Simulation summary

MgPtSi in Pnma, compare: mixture / LDA / volume in the local-density approximation 15.52 Å^3/atom / LDA formation energy -0.773 eV atom⁻¹
TiW3 in Fm-3m, compare: mixture / LDA / volume in the local-density approximation 15.17 Å^3/atom / LDA formation energy -0.090 eV atom⁻¹
Y2Ge in P-62m, compare: mixture / LDA / volume in the local-density approximation 23.86 Å^3/atom / LDA formation energy -0.718 eV atom⁻¹ / LDA max. site moment 0.00 μB
L21 CuAuZn2, compare: structure / LDA / volume in the local-density approximation 13.45 Å^3/atom / LDA formation energy -0.156 eV atom⁻¹ [lab value: volume 14.26 Å³/atom (diffraction)]